First-principles data

Crystal	Space group	Case	Functional	Remark	Calculated band gap Eg [eV]	measured
MgPd2Zn	Pm-3m	-	r²SCAN+SOC	-	0.00	-
orthorhombic Ga2O6Rh	Pnnm, #58	-	TM	-	0.00	-
monoclinic CaGePd	P21/c, #14	-	DFT-PBEsol	-	0.00	-
chalcopyrite AlCuS2	I-42d, #122	under biaxial strain of +2% in the (110) plane	DD-PBE0	-	2.88	unstrained AlCuS2 (chalcopyrite, I-42d): band gap 3.5 eV (298 K)
hexagonal CoNi3	P63/mmc, #194	under biaxial strain of -1.2% in the (0001) plane	PBEsol+DMFT	-	0.00	-
orthorhombic CdO6Pb3Zn2	Cmm2, #35	at the lattice parameters of CdSn3Zn2O6	GW (G0W0 from r²SCAN)	-	0.70	-
hexagonal In2MgP2	P63/mmc, #194	-	DFT-HSE06	-	0.00	-
MgIn7La4Pt2Li2	P1	-1% biaxial strain in the (001) plane	DFT-HSE06	-	0.00	-
trigonal OSc2	P-3m1, #164	-	DFT-HSE06	-	0.00	-
MnFe	Pm-3m	-	DFT-PBEsol	-	0.00	-
monoclinic As2O8SrTi	C2/c, #15	at the lattice parameters of SrTiP2O8	DFT-HSE06	-	4.47	-
tetragonal AlCrLa2O6	P4/mmm, #123	-	DFT-r2SCAN	not the ground state	1.87	-
CoAgAl6	P-6m2	-	SCAN	-	0.00	-
trigonal FeIKO6	P312, #149	external pressure of 5 GPa	DFT-HSE06	-	3.09	-
Cs6H4ClF	C2/m	-	DFT-HSE06	-	3.79	-
rhombohedral BN	-	external pressure of 1.5 GPa	DFT-r2SCAN	-	4.57	BN (3-layer polytype, R3m) at ambient pressure: optical gap 5.95 eV (8 K, micro-photoluminescence)
trigonal CaPb2Te3	P-3m1, #164	at the lattice parameters of SrPb2Te3	DFT-HSE06	-	1.69	-
In5PAs4	Imm2	+1.5% biaxial strain in the (100) plane	DFT-r2SCAN	doubtful: the gap is so narrow that the bands may be crossed or inverted	0.03	-
monoclinic ReS6V2	Cm, #8	-1.5% [010] uniaxial strain	HSE06+D3(BJ)	-	0.00	-
monoclinic BeSe2Zn	Pm, #6	-	M06-SX	-	3.68	-
C6H5ClN2	P-1	-	DSH	-	5.31	-
C2N2S3	Pnma	at 6 GPa	GLLB-SC	-	3.54	-
delafossite CoO2Pd	-	+4.5% shear deformation between [1-100] and [0001]	HSE12s	-	0.00	unstrained CoO2Pd (delafossite, R-3m): band gap 0 eV (metallic, no gap)
triclinic C32H34N2O2Te2	P-1, #2	-	DFT (LDA)	-	0.43	-
trigonal Ga8Se5Te3	P3m1, #156	-	HSE06@PBE	-	1.08	-
orthorhombic C6H6O7	P212121, #19	-	DD-r²SCANH	-	9.06	-
trigonal Sb4Se7Si	P-3m1, #164	-	r²SCAN+rVV10	-	0.17	-
VW3	Immm	-	DFT-PBEsol	-	0.00	-
orthorhombic Bi2O2S	Pnnm, #58	under biaxial strain of +1.5% in the (100) plane	DFT-HSE06	-	1.70	-
orthorhombic O9V4	Pnma, #62	-	DFT (LDA)	-	0.00	-
trigonal Al2InNP2	P3m1, #156	-	DFT (LDA)	-	0.00	-
trigonal Co2RuSi4W2	P3m1, #156	-	DFT-HSE06	-	0.55	-